Computed values

HSE12 predicts that a (001)-oriented surface of Pb₅S₄Se [I4/m] (11.9 Å thin film) has a theoretical energy band gap of 2.43 eV.
HSE12s gives the neutral carbon self-interstitial (Cᵢ) in CN₅NbTi₅ [P3m1] (48-atom supercell) a DOS within ~0.4 eV of E_F of 0.302 states/eV per atom.
optPBE-vdW gives YLu₃W₄N₁₂ (yttrium lutetium tungsten nitride) [C2] (remark: doubtful: it includes the strain energy of another functional's geometry) an E_f of -1.13 eV per atom.
r²SCAN predicts that iron-site platinum (PtFe) (site 2 of 3) in Ti₂Fe₃Ge₂ (titanium iron germanide) [R3m] (1/12 substitution) (remark: doubtful) has a lattice constant a of 4.094 Å, a lattice constant c of 19.74 Å, a doped-site bond distance d_avg, averaged over the 11 nearest neighbours of 2.677 Å and a relative change in volume per atom of 1.831 %.
BEEF-vdW predicts that cobalt-site iron (FeCo) in Cl₂CoO₂Sr₂ [I4/mmm] (1/5 substitution) has a DOS within ~0.4 eV of E_F of 0.312 states/eV per atom, an electron spin polarization in an energy window around E_F of -73.52 %, a net magnetic moment of the simulation cell (spin only) of 13.36 μB and a maximum site-projected spin moment of 3.357 μB.
BEEF-vdW gives ScTi₇As₈ (scandium titanium arsenide) [Cm] (remark: doubtful: it includes the strain energy of another functional's geometry) a ΔE_mix vs. P63/mmc ScAs and P63/mmc TiAs of 11.35 meV/atom.
PET-OMat-S (machine-learned potential) gives germanium-site antimony (SbGe) (4-fold site) in BaIrGe₃ (barium iridium germanide) [I4mm] (1/15 substitution) an energy of substitution of 0.01 eV.
GGA-PBEsol predicts that the (010) surface of Sc5TiAs6 [C2/m] (11.4 Å film) has a vacuum work function of 3.94 eV.
rev-vdW-DF2 predicts that a (110) film of FeSi (about 14 Å thick) has a vacuum work function of 5.16 eV.
r2SCAN+SOC gives a neutral nitrogen vacancy defect (VN) in Ti₂SnN (titanium tin nitride) [P6₃/mmc] (32-atom supercell) a DOS within ~0.4 eV of E_F of 0.650 states/eV per atom.
In experiments on Ga2Te5 (I4/m), the smallest direct gap is 1.36 eV (film, optical absorption corrected for scattering). HSE gives a (101)-oriented surface of Ga₂Te₅ (gallium telluride) [I4/m] (5.1 Å thin film) a theoretical energy band gap of 1.57 eV.
r2SCAN+D3(BJ) gives an ultrathin sheet of AsSbTe₃ [C2/m] (1L nanosheet) an ionization potential of 4.83 eV.
LDA gives Sb4As2S3 [C2/m] a theoretical energy band gap of 0.00 eV.
DD-RSH-CAM gives MgO₇SSn₂Zn₃ [P1] (large pair separation) (remark: doubtful: the cells may differ in a second way, such as a distortion that only some of them made, so their differences needn't come from the stated change) a theoretical maximum bandgap in the neighbourhood of the Fermi energy of 3.596 eV and a theoretical energy gap between occupied and unoccupied states of 3.596 eV.
optB86b-vdW gives intermetallic MgHfSn₂ [R3̄m] (remark: doubtful: it includes the strain energy of another functional's geometry) an E_f of -0.21 eV per atom.
Experiment gives OSiSr3 (Pnma) a = 7.12, b = 10.07, c = 7.12 Å (powder X-ray diffraction, on the paper's own axes). HSE gives orthorhombic inverse perovskite OSiSr₃ a lattice constant a of 7.135 Å, a unit-cell parameter b of 10.09 Å, a lattice constant c of 7.117 Å, a crystallographic density D_x of 3.981 g/cm³, a mean nearest-neighbour (NN) spacing of 2.682 Å and a shortest interatomic distance d_min of 2.555 Å.
GGA-PBEsol predicts that the (11-20) surface of CaCu2Al [R3m] (8.3 Å film) has a DOS within ~0.2 eV of E_F of 0.679 states/eV per atom.
r2SCAN+rVV10 predicts that niobium-site titanium (TiNb) in β-CNb₂ (1/18 substitution) has an energy of substitution of -0.08 eV.
HSE gives phosphorus-site silicon (SiP) in Ag₂NaPS₄ [I4̄2m] (1/4 substitution) (remark: doubtful: the run may have ended in a false, metastable or unconverged electronic or spin state) an energy of substitution of -0.09 eV.
MACE-MPA-0 (machine-learned potential) predicts that Lu₆IrTe₂ (lutetium iridium telluride) [P6̄2m] has a V/N of 25.6 Å³ per atom.
GGA-PBEsol gives sulfur-site iodine (IS) (site 3 of 4) in a sheet of WReS₄ (tungsten rhenium sulfide) (1/24 substitution) (remark: doubtful: a missing or small moment may come from starting with too little spin, or none) a vacuum work function of 5.53 eV.
r²SCAN gives vanadium-site iron (Fe(V)) in O₇P₂V [C2/c] (1/4 substitution) a net magnetic moment of the simulation cell (spin only) of 7 μB and a maximum site-projected spin moment of 3.859 μB.
MACE-MPA-0 (machine-learned potential) gives a (112̄0)-oriented surface of intermetallic SrIrZnSn [R3m] (6.6 Å thin film) a surface energy σ of 0.78 J m⁻².
PBEsol+DMFT predicts that intermetallic RuCo₃ [P3̄m1] has a theoretical energy band gap of 0.00 eV.